Simulation summary

Au₄NiGa [Cmmm] by HSE12 → calculated band gap 0.00 eV
MnB2 [P6/mmm] by mTASK → calculated band gap 0.00 eV; vs expt.: band gap = 0 eV (a metal, no gap)
Na₂MnF₄ [Fmmm] by HSE → calculated band gap 3.83 eV
CO₂-III by evGW@r²SCAN → calculated band gap 11.62 eV
SrNi₂O₆ [P-31m], lattice parameters set to SrPt₂O₆ values by r²SCAN → calculated band gap 0.00 eV
ZrMo₂O₈ [P-3m1], +2% axial strain along [1-100] at fixed cross-section by rev-vdW-DF2 → calculated band gap 3.09 eV
B20 PtAl [P213], -2.4% uniaxial strain along [001] by sX-LDA → calculated band gap 0.00 eV; vs expt.: unstrained PtAl (P213): band gap = 0 eV (a metal, no gap)
BaGdO6I [P312] by HSE → calculated band gap 3.83 eV
cubic perovskite SrFeO₃, (111)-plane biaxial strain: +2%, cell clamped out of plane by r²SCAN → calculated band gap 0.00 eV; vs expt.: SrFeO3 (Pm-3m): band gap = 0.0 eV (film, ellipsometry)
AgPtCuAl₅ [P4mm], uniaxial [001] strain of +1.5% by rSCAN → calculated band gap 0.00 eV
C₁₂F₈AuN₅O₃ [C2] by CAM-B3LYP → calculated band gap 6.15 eV
Y3GaO6 [Cmc21] by HSE → calculated band gap 5.41 eV; vs expt.: band gap = 5.49 eV (powder, UV-visible absorption)
cinnabar (HgS), (11-20)-plane biaxial strain: +1.5%, cell clamped out of plane by HSE06+D3 (remark: doubtful: two programs disagree under rev-vdW-DF2) → calculated band gap 2.66 eV; vs expt.: unstrained HgS (hexagonal, P3121): band gap = 2.0 eV (300 K)
W₂Pt₂Se₅Te₃ [P3m1] by LDA → calculated band gap 0.00 eV
C₃₆H₃₂O₄ [P-1], pressurized to 1 GPa by rVV10 → calculated band gap 3.24 eV
Mn2Pt3Au3 [Pmmm] by HSE → calculated band gap 0.00 eV